First-principles data

When Br1 Er1 Se1 (space group Pmmn) (lattice fixed to that of ErSeI) is calculated with MS-B86bl, the total magnetic moment per atom is 1.00 μB/atom.

When Co2Pd2Cu3 (space group Imm2) (+1% uniaxial strain along [100]) is calculated with DFT (r2SCAN), the total magnetic moment per atom is 0.63 μB/atom.

We ran DFT-PBEsol on FePt5 (space group C2/m) (+1% biaxial strain in the (100) plane) and found that its total magnetic moment per atom is 0.75 μB/atom.

We ran DFT (r2SCAN) on Mn1 O4 Zr1 (space group P2_1/c) (lattice fixed to that of TiMnO4) and found that its total magnetic moment per atom is 0.00 μB/atom.

We ran DFT (r2SCAN) on Fe1 Pd1 (space group R-3m) and found that its total magnetic moment per atom is 1.65 μB/atom. In the lab, Fe0.5Pd0.5 (alloy, Fm-3m) shows a saturation moment per atom of 1.586 μB.

When Cr2 Ni1 Sn3 (space group Cmmm) is calculated with BEEF-vdW, the total magnetic moment per atom is 0.94 μB/atom.

We ran PBEsol+U on Mn1 O4 Rb3 (space group I-42m) (external pressure of 0.5 GPa) and found that its total magnetic moment per atom is 0.25 μB/atom.

When Co6 Fe2 Ni1 Sc3 (space group R-3m) is calculated with EV93, the total magnetic moment per atom is 0.94 μB/atom.

When Mn2 Ru1 Sn1 (space group F-43m) (++−− spin pattern) is calculated with DFT-PBEsol, the total magnetic moment per atom is 0.00 μB/atom.

When ScCr2AlO6 (space group R3) (+1.6% uniaxial strain along [0001]) is calculated with MGGAC, the total magnetic moment per atom is 0.60 μB/atom.

We ran optB86b-vdW on B2 Co1 Fe1 (space group Amm2) (+3% (100) biaxial strain) and found that its total magnetic moment per atom is 0.23 μB/atom.

We ran B3PW91 on Ba1 Mn1 Sb2 (space group P4/nmm) and found that its total magnetic moment per atom is 0.00 μB/atom.